* α-TeVO4 (P21/c), +4.5% uniaxial strain along [100]: DFT-PBE lattice parameter a 5.352 Å, cell parameter along the b axis 4.972 Å, cell parameter along the c axis 12.71 Å, density 4.985 g/cm3, average nearest-neighbor distance ⟨dNN⟩ 1.860 Å, minimum first-shell distance around V 1.709 Å [experiment: TeVO4 (P21/c): a = 5.099, b = 4.934, c = 12.672 Å (crystal structure determination, on the paper's own axes)]
* B5NP4 (Cm): DFT-PBEsol theoretical band gap 0.67 eV
* CaHfO₂F₂ (R3m): HSE06@PBE theoretical minimum direct band gap 7.682 eV
* MnFeCo3Ni3 (P4mm), +2.25% biaxial strain in the (001) plane, other dimensions held: DFT-PBEsol net magnetic moment μ 1.45 Bohr magnetons per atom
* W₂MoO₉ (P3̄m1): DFT-PBEsol (remark: doubtful: the gap is so narrow that the bands may be inverted) mh* (harmonic average over directions) 1.681 m0
* MnVAs₂Br₂ (Pm): MS2 (remark: doubtful) average DOS within approximately ±0.2 eV of the Fermi level 0.301 states/eV per atom, spin polarization near the Fermi level 57.21 %
* IrNi3Si4 (Pm): SevenNet-l3i5 (machine-learned potential) frequency of the lowest Γ-point optical mode (negative values denote imaginary frequencies) 106.4 cm-1
* LiZn₂InTe₄ (I4̄2m), at 0.5 GPa: DFT (r2SCAN) electron band mass 0.16 m0
* tetragonal PbTiO₃, +3.6% biaxial strain parallel to (100), zero out-of-plane strain: PET-MAD-S 1.6 (machine-learned potential) strain energy per atom 17.00 meV/atom, mean in-plane stress (negative in compression) 5.221 GPa
* W4SSe7 (Pm), +2.4% shear strain between [010] and [001]: GFN1-xTB (tight binding) theoretical band gap 1.34 eV
* TaVO₅ (P2/m), in the TaNbO₅ lattice: DFT-PBE theoretical minimum direct band gap 1.362 eV
* AgH₂N (I4̄), at 2 GPa: r²SCAN+rVV10 average DOS within approximately ±0.4 eV of the Fermi level 0.152 states/eV per atom
* tetrataenite (FeNi), +1% biaxial strain parallel to (001): PET-OMat-S (machine-learned potential) strain energy per atom 1.410 meV/atom, mean in-plane stress (negative in compression) 1.972 GPa
* GaSc3O6 (R3): DFT (LDA) electron band mass 1.69 m0
* Li₂TaNbO₆ (R3̄): hybrid DFT (HSE06) theoretical minimum direct band gap 4.447 eV
* Sr₂HfTiO₆ (I4/m): DFT-PBEsol volume 12.6 Å^3/atom